WSeS (tungsten sulfoselenide) in No. 187; DFT (LDA); harmonic average of the effective mass of holes over crystal directions: 0.770 m0
H2NNa in No. 82, external pressure of 2 GPa; DFT (PBEsol) (remark: doubtful); harmonic average of the effective mass of holes over crystal directions: 4.399 m0
MgGeO3 (magnesium metagermanate) in No. 12; DFT (PBE) (remark: doubtful); harmonic average of the effective mass of holes over crystal directions: 7.601 m0
ClCsI2Sn in No. 47, -0.5% [010] uniaxial strain; DFT (PBE); harmonic average of the effective mass of holes over crystal directions: 0.385 m0
ordered W0.25Mo0.75S1.5Se0.5 in No. 8, (100) biaxial strain, ε = +3%; GFN1-xTB (tight binding) (remark: doubtful: it relaxed to a cell whose proportions differ from the given one's by over 8%); harmonic average of the effective mass of holes over crystal directions: 0.839 m0; total energy per atom referenced to zero strain: 18.37 meV/atom; mean in-plane stress σ∥ (positive = tensile): 5.159 GPa
CuAu-ordered Ga0.5Al0.5N; PBE+D3(BJ); harmonic average of the effective mass of holes over crystal directions: 0.510 m0; Hill shear modulus: 111.4 GPa; Hill-averaged Young's modulus: 279.2 GPa; elastic stiffness coefficient c11: 373.0 GPa; elastic stiffness coefficient c12: 49.77 GPa
Ag2KPS4 in No. 121, external pressure of 6 GPa; r²SCAN+D3(BJ); harmonic average of the effective mass of holes over crystal directions: 0.386 m0
Lu8O8STe3 in P4/mmm; mBJ; harmonic average of the effective mass of holes over crystal directions: 0.467 m0
ordered In0.5Ga0.5S in No. 23; mBJ; harmonic average of the effective mass of holes over crystal directions: 0.603 m0
Al2LaO6Sc in No. 44; WC; harmonic average of the effective mass of holes over crystal directions: 1.091 m0
ordered ZnS0.5Se0.5 in No. 160; optB86b-vdW+U; harmonic average of the effective mass of holes over crystal directions: 0.336 m0
AlB3N4 in No. 38; r²SCAN+rVV10 (remark: doubtful); harmonic average of the effective mass of holes over crystal directions: 1.329 m0
BIn3N4 in No. 6; DFT (PBE) (remark: doubtful: the gap is so narrow that the bands may be inverted); harmonic average of the effective mass of holes over crystal directions: 0.111 m0
Al2As2GaP in No. 8; r²SCAN+D3(BJ); harmonic average of the effective mass of holes over crystal directions: 0.260 m0
Ge2Sc2Te5 in No. 164; rVV10; harmonic average of the effective mass of holes over crystal directions: 0.806 m0; Hill shear modulus: 20.80 GPa; Hill-averaged Young's modulus: 52.31 GPa; elastic stiffness coefficient c11: 74.89 GPa; elastic stiffness coefficient c12: 20.21 GPa
ordered Ba0.5Sr0.5Zr0.5Ti0.5O3 in No. 47; DFT (r2SCAN) (remark: doubtful); harmonic average of the effective mass of holes over crystal directions: 1.353 m0
ordered Sn0.5Si0.5O2 in No. 173; DFT (LDA); harmonic average of the effective mass of holes over crystal directions: 2.985 m0
NaCdBO3 in C2/c; LAK; harmonic average of the effective mass of holes over crystal directions: 1.631 m0
ordered LiAlSi0.5Ge1.5O6 in No. 1; rSCAN; harmonic average of the effective mass of holes over crystal directions: 2.399 m0
Na2H3CO4F in No. 11, (010) biaxial strain, ε = -1%; DFT (PBEsol) (remark: doubtful); harmonic average of the effective mass of holes over crystal directions: 5.090 m0
SSc2SeTe in No. 160; PBE+D3(BJ); harmonic average of the effective mass of holes over crystal directions: 0.254 m0
ordered Ti0.75Zr0.25O2 in No. 115; DFT (PBE) (remark: doubtful); harmonic average of the effective mass of holes over crystal directions: 1.206 m0
Pb2P2O7 (lead pyrophosphate) in No. 14; GLLB-SC (remark: doubtful); harmonic average of the effective mass of holes over crystal directions: 1.044 m0
ordered Sc0.25Ga0.5Al0.25N in No. 8; DFT (LDA); harmonic average of the effective mass of holes over crystal directions: 2.154 m0
ordered Mg0.125Cd0.5Zn0.375O in No. 6, -2.4% [001] uniaxial strain; revTPSS (remark: doubtful: the gap is so narrow that the bands may be inverted); harmonic average of the effective mass of holes over crystal directions: 0.225 m0
MnO (manganese(II) oxide) in No. 166, ε = +2% along [11-20], all other strain components zero; SCAN; harmonic average of the effective mass of holes over crystal directions: 0.840 m0; maximum spin magnetic moment on a single atom: 4.443 μB [measured: unstrained MnO (R-3m): ordered moment = 4.61 μB (for Mn, 2 K, neutron powder diffraction)]
zinc-blende Si0.5Ge0.5 in No. 216; DFT (LDA); harmonic average of the effective mass of holes over crystal directions: 0.136 m0
InGaAl2N4 in Pm; mBJ; harmonic average of the effective mass of holes over crystal directions: 0.776 m0
beta-gallium(III) selenide in No. 9; DFT (LDA); harmonic average of the effective mass of holes over crystal directions: 0.275 m0
O7Si2SnZn in No. 5; DFT (PBE) (remark: doubtful); harmonic average of the effective mass of holes over crystal directions: 2.268 m0
TiBr2 (titanium dibromide), freestanding sheet, uniaxial strain εxx = +2.4%, x ∥ shortest lattice vector; r²SCAN+rVV10 (remark: doubtful: the gap is so narrow that the bands may be inverted); harmonic average of the effective mass of holes over crystal directions: 2.241 m0
alpha-silicon nitride, (0001) biaxial strain, ε = +1.5%; GFN1-xTB (tight binding) (remark: doubtful); harmonic average of the effective mass of holes over crystal directions: 2.547 m0